Crystal, Space group, System, Functional, Average volume per atom [Å3/atom], expt.
HfSiC2, R3m, -, SevenNet-l3i5 (machine-learned potential), 14, -
In2CuAgS4, I-4, -, GGA-PBEsol, 22, -
Nb3ReS8, R3m, -, PBE+D3(BJ), 18, -
Ni2PdPtGe4, Pm, -, GGA-PBEsol, 15, -
AgSrAs, P63/mmc, +1.2% [1-100] uniaxial strain, MACE-MPA-0 (machine-learned potential), 26, unstrained AgSrAs (P63/mmc): volume = 24.55 Å³/atom (diffraction)
Ta4CN3, R-3m, -, CHGNet 0.3.0 (machine-learned potential), 11, -
AlSn3, P-6m2, -, GGA-PBE, 25, -
V3HfO8, C222, -, r²SCAN, 12, -